{"formula": "NaLi5Br2I4", "sg": "Cmmm", "xc": "AM05", "calculated band-gap energy [eV]": 4.1}
{"formula": "rhombohedral SnS2", "sg": "R-3m", "case": "on the lattice of ZrS2", "xc": "rVV10", "remark": "without LO-TO splitting", "highest Γ-point phonon frequency [cm-1]": 322, "experiment": "unstrained SnS2 (P-3m1): highest zone-centre phonon = 339 cm⁻¹ (single crystal, room-temperature far-infrared reflectivity)"}
{"formula": "monoclinic Ba3SrCa4Sn4", "sg": "Pm", "xc": "hybrid DFT (HSE06)", "volume [Å^3/atom]": 38}
{"formula": "tetragonal Hf4IrAu", "sg": "P4/mmm", "xc": "DFT-PBEsol", "volume [Å^3/atom]": 19}